ordered Sn0.375Si0.125Ge0.5 [P-43m] was studied in DFT-LDA (remark: doubtful: the gap is so narrow that the bands may be crossed or inverted), where its theoretical band-gap energy equals 0.1 eV.

ordered CdS0.25Te0.75 [Pmm2] was studied in PBE0, where its theoretical band-gap energy equals 2.1 eV.

Within HSE06@PBE, the (010) surface of α-HGaO2 [Pnma] (7.4 Å film) is found to have a theoretical band-gap energy of 4.3 eV. Experiment gives HGaO2 (α, Pnma) an optical gap of 5.27 eV (direct allowed transition, sol-gel dip-coated film on quartz, UV-VIS absorption).

The (001) surface of rock-salt PbSe (slab thickness = 9.2 Å) was studied in PW91, where its theoretical band-gap energy equals 0.8 eV. Experiment gives bulk PbSe (cubic, Fm-3m) a band gap of 0.28 eV (298 K).

A 2D slab of ordered Hf0.75Zr0.25SSe [Pm] (2-layer) was studied in DFT (PBE), where its theoretical band-gap energy equals 0.6 eV.

In6P3SbAs2 [P31m] was studied in PBE+D3(BJ), where its theoretical band-gap energy equals 0.0 eV.

Within r2SCAN meta-GGA, the (110) surface of CaC2-type LaC2 (slab thickness = 11.2 Å) is found to have a theoretical band-gap energy of 0.0 eV. As measured, bulk LaC2 (I4/mmm) has a band gap of 0 eV (a metal, no gap).

Within DFT (PBEsol), ordered Hf0.5Zr0.5O2 [P21] is found to have a theoretical band-gap energy of 4.0 eV.